Simulation summary

In experiments on Mn3Ge (Pm-3m), the ordered moment is 0.87 μB (powder, for Mn, saturation magnetisation per Mn). According to GAM, L12 Mn3Ge (Pm-3m) has a DOS within ~0.2 eV of E<sub>F</sub> of 1.191 states/eV per atom, an avg. Fermi velocity v<sub>F</sub> of 2.715 10⁵ m/s, a degree of spin polarisation around E<sub>F</sub> of -56.66 % and a largest on-site spin moment of 3.616 μ_B. According to SevenNet-l3i5 (machine-learned potential), CdHfF<sub>6</sub> (P3) has an E<sub>f</sub> of -3.21 eV atom⁻¹.